Computed values

## θ-TaN
DFT (PBE) results
remark: doubtful: it includes the strain energy of another functional's geometry
E_f: -1.1 eV/atom
expt.: TaN (B35 type, P6/mmm): formation enthalpy = -59 kcal/mol, or -1.28 eV/atom (298 K)

## ZrSi2 (Cmcm), neutral Zr vacancy, 30-atom cell
WC results
N(E) within ~0.4 eV of EF: 0.246 states/eV per atom

## HfZrNbN3 (P3m1, no. 156)
SevenNet-0 (machine-learned potential) results
bulk modulus B0: 290 GPa

## KAlTi2O6 (Amm2, no. 38), (110)-oriented surface, 4.3 Å film
hybrid DFT (HSE06) results
calculated VBM–CBM gap: 4.9 eV

## CdZnPbO4 (Pmma, no. 51)
MACE-MPA-0+D3(BJ) (machine-learned potential) results
cell volume per atom: 14 Å³ per atom

## wurtzite AlSb, (10-10)-oriented surface, 3.8 Å film
HSE06@PBE results
electron affinity (EA): 3.1 eV
expt.: AlSb (zincblende, F-43m): electron affinity = 3.6 eV (300 K)

## BaIn2SiGe (I4mm, no. 107)
DFT (PBEsol) results
E_f: -0.3 eV/atom

## TiO2 (P6222), (11-20) surface, 9.5 Å film
DFT (PBE) results
remark: doubtful: it includes the strain energy of another functional's geometry
γ_surf: 0.7 J m-2
expt.: TiO2 (rutile, P42/mnm): mean surface energy = 2.2 J/m² (surface enthalpy)

## Ga2AlPAs2 (Imm2, no. 44), (010)-oriented surface, 6.0 Å film
DFT (PBE) results
IP: 5.2 eV

## Ti6CN5 (C2/m)
DFT (r2SCAN) results
N(E) within ~0.4 eV of EF: 0.376 states/eV per atom

## Co3Ge2 (P-6m2, no. 187), (11-20)-oriented surface, 5.8 Å film
SevenNet-l3i5 (machine-learned potential) results
γ_surf: 1.4 J m-2

## WGeSi (Cmcm), (001) surface, 11.5 Å film
DFT (PBEsol) results
average distance from each atom to its closest neighbor: 2.561 angstrom
distance between the top and bottom atomic planes of the slab: 9.706 angstrom
shortest interatomic distance: 2.502 angstrom

## Sn2Si3Ge5 (Cm)
DFT (r2SCAN) results
length of lattice vector a: 7.054 angstrom
b: 20.45 angstrom
cell parameter along the c axis: 4.075 angstrom

## RhCo (P-6m2, no. 187), (11-20)-oriented surface, 5.3 Å film
DFT (PBE) results
average distance from each atom to its closest neighbor: 2.470 angstrom
distance between the top and bottom atomic planes of the slab: 4.036 angstrom
shortest interatomic distance: 2.416 angstrom

## Ti2PbBiO6 (R3, no. 146), nanosheet, 2 layers
DFT (PBE) results
N(E) within ~0.2 eV of EF: 0.145 states/eV per atom

## In3Al3Se4Te2, nanosheet
r2SCAN+rVV10 results
remark: doubtful
electron affinity (EA): 3.6 eV

## CuInSe2 (P3m1, no. 156)
DFT (PBE) results
calculated VBM–CBM gap: 0.0 eV
expt.: CuInSe2 (chalcopyrite, I-42d): band gap = 1.04 eV (single crystal, 300 K, spectroscopic ellipsometry)

## ordered KTa0.5Nb0.5O3 (P4/mmm, no. 123), W on the Nb site (W(Nb)), 1 in 4
DFT (PBE) results
length of lattice vector a: 4.017 angstrom
cell parameter along the c axis: 8.039 angstrom
average distance from the dopant site to its 6 nearest neighbors: 1.957 angstrom
volume change per atom: -0.580 %

## WPI (P63mc, no. 186)
r2SCAN+rVV10 results
calculated VBM–CBM gap: 0.0 eV

## Ag3Zn7 (P3m1, no. 156), Sn on the Zn site (Sn(Zn)) (site 6 of 7), 14.3% Sn
revPBE results
remark: doubtful
N(E) within ~0.4 eV of EF: 0.273 states/eV per atom

## TaNb2N3 (P-6m2, no. 187), neutral Ta vacancy (V(Ta)), 24-atom cell, from the pure elements
DFT (PBE) results
formation energy E_f: 3.6 eV

## ordered K0.5Na0.5LaSn2O6 (Pmm2, no. 25)
DFT (r2SCAN) results
remark: doubtful: it includes the strain energy of another functional's geometry
formation energy referenced to the Amm2 phases of KLaSn2O6 and NaLaSn2O6: 0.309 meV atom⁻¹

## NaTl-type LiZn, (111)-oriented surface, 17.8 Å film
revPBE results
remark: doubtful: the k-mesh, or the interpolation on it, may be too coarse
N(E) within ~0.2 eV of EF: 0.341 states/eV per atom

## In3PAsSb (Imm2, no. 44), (010)-oriented surface, 10.9 Å film
WC results
electron affinity (EA): 4.0 eV

## Y2Hf2O7 (C2/m, no. 12), (010)-oriented surface, 4.7 Å film
DFT (r2SCAN) results
IP: 5.3 eV

## InAlO3 (R-3c, no. 167)
DFT (PBE) results
calculated VBM–CBM gap: 2.0 eV

## Ni3Al5 (C2/m), neutral Al vacancy (next to 6 Al and 6 Ni), 32-atom cell, Al-rich
DFT (PBEsol) results
formation energy E_f: 0.8 eV

## BeCdSn2P4 (I-4, no. 82), (100)-oriented surface, 8.5 Å film
HSE06@PBE results
electron affinity (EA): 3.7 eV

## ordered Zr0.5Ti0.5N (C2/m, no. 12), (100)-oriented surface, 20.0 Å film
PET-MAD-S 1.6 (machine-learned potential) results
γ_surf: 1.3 J m-2

## t-ZrO2, (100)-oriented surface, 9.0 Å film
DFT (PBEsol) results
electron affinity (EA): 2.1 eV
expt.: ZrO2 (phase not stated): electron affinity = 2.07 eV

## TiRuO4 (Cmmm, no. 65)
SevenNet-0 (machine-learned potential) results
cell volume per atom: 11 Å³ per atom

## ordered Mg0.5Zn0.5O (Amm2, no. 38), neutral interstitial H atom (H(i)), under -0.5% of biaxial strain in the (10-10) plane, 32-atom cell, from the pure elements
MACE-MPA-0 (machine-learned potential) results
formation energy E_f: 1.4 eV